HfAuB4 [P6/mmm]; mBEEF; V/N 10.1 Å3/atom
Cu8Ga [I4/mmm]; MACE-MPA-0 (machine-learned potential); V/N 12.3 Å3/atom
Tl2O [R-3m]; r2SCAN+D3(BJ); V/N 22.9 Å3/atom [experiment: volume 22.51 Å³/atom (diffraction)]
Hf$_2$MnPt$_9$ [P4/mmm]; SevenNet-l3i5 (machine-learned potential); V/N 16.2 Å3/atom
WTa$_2$ [P$\bar{1}$]; r²SCAN; V/N 17.3 Å3/atom
TaTiMoPd [P4mm]; optB88-vdW; V/N 16.3 Å3/atom
UPdAs$_2$ [P4/nmm]; r²SCAN (remark: doubtful); V/N 19.3 Å3/atom
La$_3$Cu [Imm2]; r²SCAN; V/N 30.3 Å3/atom
NbRuCoTi [F$\bar{4}$3m]; LAK (remark: not the ground state); V/N 15.4 Å3/atom
Hg$_3$GeO$_4$ [P1], under biaxial strain of -0.75% in the (100) plane; r2SCAN+D3(BJ); V/N 17.2 Å3/atom
Pb$_4$GaTaO$_8$ [Cmmm], P = 6 GPa; PET-MAD-S 1.6 (machine-learned potential); V/N 13.8 Å3/atom
Pb2HgSnTe4 [P2/m]; WC; V/N 31.7 Å3/atom
Ga6AsP5 [C222], +1.6% uniaxial strain along [010]; r²SCAN; V/N 20.8 Å3/atom
AgInGa$_5$ [P4/mmm]; GGA-PBEsol; V/N 19.6 Å3/atom
Pt5AlGe [P4/mmm]; HSE; V/N 15.4 Å3/atom
HfWSiGe [P2$_1$/m]; PET-OMat-S (machine-learned potential) (remark: doubtful: it relaxed to a cell whose proportions differ from the given one's by over 8%); V/N 16.4 Å3/atom
BaCaAl$_4$Se$_4$Te$_4$ [C222], -0.75% strain applied along the [010] axis; r²SCAN; V/N 31.0 Å3/atom
Mn$_4$Pt$_2$ZnCu [C222]; GGA-PBEsol; V/N 13.0 Å3/atom
Sc4NiPt2Co [R-3m]; GGA-PBEsol; V/N 16.2 Å3/atom
BaFeSb$_2$O$_6$ [R3]; MACE-MPA-0 (machine-learned potential); V/N 17.9 Å3/atom
Ba$_2$SrHf$_3$O$_9$ [P4/mmm], P = 3 GPa; r²SCAN; V/N 14.0 Å3/atom
CdBiO$_2$F [P2$_1$/m]; SevenNet-0+D3(BJ) (machine-learned potential); V/N 17.2 Å3/atom
Pb$_4$SnSTe$_4$ [I4/mmm], -1.6% strain applied along the [001] axis; GGA-PBEsol; V/N 31.2 Å3/atom
NiSc [Pm$\bar{3}$m]; GGA-PBEsol; V/N 15.2 Å3/atom [experiment: volume 15.94 Å³/atom (diffraction)]